Computed values

Compound & Space group & Case & Method & Remark & Result & experiment \\
\hline
FeSi-type cobalt monosilicide & - & under uniaxial strain of -2.4% in the [110] direction & r2SCAN meta-GGA & - & lowest q = 0 optical phonon frequency ν_opt (minus sign if imaginary) 209.4 cm-1 & - \\
Ga2MgN4Si & No. 121 & - & r2SCAN meta-GGA & - & unit-cell parameter a 4.538 Å; cell parameter along the c axis 8.505 Å; crystal density 4.700 g/cc; average nearest-neighbour interatomic distance 1.841 Å; min. Si–1NN distance 1.752 Å; longest Si–neighbour distance in the first coordination sphere 1.752 Å & - \\
Rb2SrCd2S4 & C2/m & +2% biaxial strain in the (001) plane & GGA-PBEsol & - & calculated energy band gap 1.58 eV & - \\
ordered Ga2.5Al0.5NP2 & No. 156 & - & PET-OMat-S (machine-learned potential) & without LO-TO splitting & top zone-centre optical mode 589 cm-1 & - \\
Mo2V5 & No. 166 & - & r2SCAN meta-GGA & doubtful & electronic density of states near the Fermi level (within about 0.2 eV) 1.192 states/eV per atom & - \\
ordered Mg0.5Zn0.5Se & No. 115 & at 1 GPa & r2SCAN meta-GGA & - & calculated minimum direct band gap 2.509 eV & - \\
Al3B2N2P3 & No. 160 & - & rMS-RPBEl & doubtful: it includes the strain energy of another functional's geometry & heat of formation -0.15 eV atom⁻¹ & - \\
MgRu4Zr & No. 216 & - & OFR2 & - & electronic density of states near the Fermi level (within about 0.2 eV) 1.133 states/eV per atom & - \\
MoPt2Ta & No. 47 & - & MACE-MPA-0 (machine-learned potential) & - & volume per atom 15.9 Å^3/atom & - \\
magnesium metagermanate & No. 11 & - & PET-OMat-S+D3(BJ) (machine-learned potential) & - & lowest q = 0 optical phonon frequency ν_opt (minus sign if imaginary) 85.27 cm-1 & - \\
delta′-NbN & P63/mmc & -1.6% uniaxial strain along [0001] & DFT-LDA & - & volume per atom 10.2 Å^3/atom & unstrained NbN (P63/mmc): volume 10.55 Å³/atom (diffraction) \\
AgCd6Pt & No. 38 & - & PET-OMat-S (machine-learned potential) & - & lowest q = 0 optical phonon frequency ν_opt (minus sign if imaginary) 31.86 cm-1 & - \\
AuCu4Er & No. 216 & - & PBEsol+SOC & - & electronic density of states near the Fermi level (within about 0.2 eV) 1.451 states/eV per atom; largest local magnetic moment (spin contribution) 2.433 μB; maximum magnitude of the site-projected orbital moment 3.824 μB & - \\
Ag3NaS4Ti & No. 215 & - & GGA-PBEsol & - & static dielectric constant κ 7.6 & - \\
delafossite silver indium oxide & - & under uniaxial strain of -1% in the [11-20] direction & MACE-MPA-0 (machine-learned potential) & without LO-TO splitting & top zone-centre optical mode 523 cm-1 & unstrained AgInO2 (3-layer polytype, R-3m): highest zone-centre phonon 614 cm⁻¹ (powder, Raman) \\
AgAu2Hf3Zn6 & No. 71 & - & WC & - & calculated energy band gap 0.00 eV & - \\
CuSnY & No. 186 & - & HSE06 hybrid DFT & - & volume per atom 21.6 Å^3/atom & - \\
open-framework silicon (Si24) & - & under uniaxial strain of -1.6% in the [010] direction & BEEF-vdW & - & volume per atom 21.7 Å^3/atom & unstrained Si (Fd-3m): volume 20.02 Å³/atom (298 K, diffraction) \\
BaMg2Sb2 & Fddd & - & GGA-PBEsol & - & volume per atom 32.5 Å^3/atom & BaMg2Sb2 (P-3m1): volume 31.92 Å³/atom (diffraction) \\
AuPd4 & No. 71 & +0.5% equibiaxial strain in (010) & PET-OMAD-S (machine-learned potential) & - & volume per atom 15.0 Å^3/atom & - \\
Sc2AgSn & Fm-3m & - & HSE06 hybrid DFT & doubtful: it includes the strain energy of another functional's geometry & heat of formation -0.51 eV atom⁻¹ & - \\
NTiW & No. 10 & - & r2SCAN meta-GGA & - & electronic density of states near the Fermi level (within about 0.2 eV) 0.541 states/eV per atom; intraband plasma frequency ω_p (isotropic average) 3.880 eV; mean ρ_0 × λ over crystal directions 12.73 10⁻¹⁶ Ω m² & - \\
CsFeF6 & R-3m & - & MACE-MPA-0 (machine-learned potential) & doubtful: it relaxed to a cell whose proportions differ from the given one's by over 8% & volume per atom 19.6 Å^3/atom & - \\
LiAgGa2S4 & I-4 & - & GGA-PBEsol & - & harmonic mean of the directional hole effective masses 0.665 m₀; G_VRH 22.34 GPa; isotropic Young's modulus in the Voigt–Reuss–Hill (VRH) scheme 59.35 GPa; elastic stiffness coefficient c11 77.67 GPa; elastic stiffness coefficient c12 46.09 GPa & - \\
SSe2SnTeZn3 & No. 8 & - & GGA-PBEsol & - & shear sound speed (polycrystalline) 1.808 km s⁻¹; Debye temperature Θ_D from the average sound velocity 207.6 K & - \\
SnSe & P3m1 & - & DFT-LDA & - & heat of formation -0.33 eV atom⁻¹ & SnSe (Pnma): formation enthalpy -92 kJ/mol (298 K) \\
Al2NiPt & No. 123 & - & HSE06 hybrid DFT & without LO-TO splitting & top zone-centre optical mode 340 cm-1 & - \\
SbScSe & No. 139 & - & GGA-PBEsol & - & volume per atom 22.4 Å^3/atom & - \\
ordered Ga0.2Al0.8P0.2As0.8 & No. 44 & - & HSE06 hybrid DFT & doubtful & m_e* 0.32 m₀ & - \\
Ca4IrN4Rh2Ru & No. 69 & - & r2SCAN+SOC & - & heat of formation -0.68 eV atom⁻¹ & - \\
BeGeTe4Zn & No. 82 & - & r2SCAN meta-GGA & without LO-TO splitting & top zone-centre optical mode 442 cm-1 & - \\
Na8O3Se & No. 221 & - & GGA-PBEsol & doubtful: the cell and its end members may not have kept one structure & excess enthalpy over a mechanical mixture of Fm-3m Na2Se and Fm-3m Na2O 94.58 meV per atom & - \\